Computed values

As measured, Ag2HgSI2 (Cmc21) has a volume of 30.60 Å³/atom (diffraction).
Task: estimate the r2SCAN+rVV10 result for Ag2HgSI2 in Cmc21.
Answer: volume 30.6 Å³/atom

In experiments on BaIBr (Pnma), the density is 5.2 g/cm³ (single crystal, Eu-doped).
Q: What does r²SCAN give for BaIBr in Pnma, No. 62?
A: The density is 5.02 g/cm³, the energy above competing phases is -41 meV/atom and the cohesive energy is 3.90 eV/atom.

Q: What does HSE give for perovskite DyGaO3?
A: The density is 8.52 g/cm³ and the energy above competing phases is 40 meV/atom.

Task: estimate the r2SCAN+U result for Fe2Rh2O5F3 in Amm2.
Answer: density 5.77 g/cm³ and states at Fermi level 0.309 per eV per atom

Q: What does r2SCAN with spin-orbit coupling in second variation give for Ba2FeIF6 in P4/mmm, No. 123?
A: The orbital moment of the most magnetic atom in r2SCAN is 0.078 μB.

Task: estimate the GGA-PBE result for HfReBN in Cmcm.
Answer: shear modulus 146 GPa and Young's modulus 376 GPa

Q: What does r²SCAN give for ZnBe5N4 in P63mc, No. 186?
A: The density is 3.70 g/cm³, the energy above competing phases is 56 meV/atom and the cohesive energy is 4.93 eV/atom.

Q: What does HSE give for BiCdO3 in R3, No. 146?
A: The computed least direct gap is 2.18 eV.

Task: estimate the r²SCAN result for LiTl2ScF6 in P-3m1, No. 164.
Answer: volume 16.1 Å³/atom

Task: estimate the r²SCAN result for Na4Cu3MnO10(O2) in P1, No. 1.
Answer: largest atomic moment 0.57 μB, magnetisation 0.08 T, size of the spin polarisation at Fermi level 51 % and lead of parallel spins over the best other order 2 meV per magnetic atom

Task: estimate the HSE result for Cr6ThO8 in Cmmm, No. 65.
Answer: energy of formation -2.32 eV/atom

Q: What does GGA-PBE give for LiCaSn in P-6m2, No. 187?
A: The volume is 25.2 Å³/atom.

Task: estimate the GGA-PBE result for YHBr2 in P63/mmc.
Answer: density 4.03 g/cm³, energy above competing phases -34 meV/atom and cohesive energy 3.85 eV/atom

Task: estimate the GGA-PBE result for Pt2Al in Pnma, No. 62.
Answer: density 15.46 g/cm³, energy above competing phases -10 meV/atom, cohesive energy 5.69 eV/atom and states at Fermi level 0.39 per eV per atom

Q: What does r2SCAN+rVV10 give for GdZnPO in R-3m, No. 166?
A: The computed band gap is 1.35 eV.

Q: What does r2SCAN+rVV10 give for Sr2PI2 in C2/m, No. 12?
A: The density is 4.29 g/cm³, the energy above competing phases is 40 meV/atom and the cohesive energy is 3.73 eV/atom.

Task: estimate the r2SCAN+U+rVV10 result for Sr2CrMoO6 in I4/m.
Answer: net moment 0.00 μB/atom

Q: What does r²SCAN give for Li3AlP2 in I-42d?
A: The volume is 16.1 Å³/atom.

Q: What does r2SCAN+rVV10 give for Ca6NiMn2N6 in R-3?
A: The largest atomic moment is 1.66 μB, the magnetisation is 0.00 T and the lead of parallel spins over the best other order is -83 meV per magnetic atom.

Task: estimate the r²SCAN result for CdCO3 in R3m, No. 160.
Answer: net moment 0.00 μB/atom

In experiments on ZrPt (Cmcm), the formation enthalpy is -190 kJ/mol.
Q: What does LDA give for ZrPt in Cmcm, No. 63?
A: The energy of formation is -1.11 eV/atom.

Q: What does r2SCAN+U give for NaCrF3 perovskite (remark: the magnetic order is undecided)?
A: The net moment is 0.80 μB/atom.

Experiment gives CoV2O6 (P-1) a saturation moment per atom of 0.3222 μB (powder, in a saturating field, 2 K, magnetisation isotherm).
Task: estimate the r2SCAN+U result for CoV2O6 in C2/c.
Answer: net moment 0.00 μB/atom

Task: estimate the r2SCAN+rVV10 result for Cs2CaEuCl6 in Fm-3m, No. 225.
Answer: density 3.40 g/cm³, energy above competing phases 8 meV/atom and cohesive energy 4.06 eV/atom